First-principles data

MgInB<sub>2</sub>C<sub>2</sub> (space group Pmm2); PBEsol; volume 11.6 Å³ per atom
tantalum niobium oxide TaNbO<sub>5</sub> (space group Pm), under biaxial strain of -1.2% in the (001) plane; PET-OMAD-S (machine-learned potential); volume 13.6 Å³ per atom
tungsten molybdenum nitride WMo<sub>3</sub>N<sub>2</sub> (space group Cm); PBE; volume 12.2 Å³ per atom
GeSi<sub>15</sub> (space group Amm2), under biaxial strain of +1% in the (010) plane; GFN1-xTB (tight binding); volume 22.4 Å³ per atom
titanium aluminum nitride Ti<sub>3</sub>AlN<sub>4</sub> (space group P3m1); PBEsol; volume 11.5 Å³ per atom
Ga2O3 (space group Pbcn); PBEsol; volume 9.5 Å³ per atom; vs measured: Ga2O3 (C2/m): volume = 10.44 Å³/atom (273 K, diffraction)
Y3TlZnP4 (space group P-43m), at 3 GPa; PBE; volume 28.4 Å³ per atom
zinc-blende ZnS, under 6 GPa; PBEsol; volume 18.0 Å³ per atom; vs measured: ZnS (F-43m) at ambient pressure: volume = 20.51 Å³/atom (diffraction)
Si<sub>3</sub>C<sub>5</sub> (space group P-43m); WC; volume 9.1 Å³ per atom
δ2-MoN, under biaxial strain of +1% in the (0001) plane; PET-OMAD-S (machine-learned potential); volume 9.9 Å³ per atom; vs measured: unstrained MoN (P63mc): volume = 10.01 Å³/atom (diffraction)
Sr3ReCrO7 (space group I4mm); PBE+U; volume 13.5 Å³ per atom
ScGaAl2N4 (space group Cm), -1.5% uniaxial strain along [010]; PET-MAD-S 1.6 (machine-learned potential); volume 11.5 Å³ per atom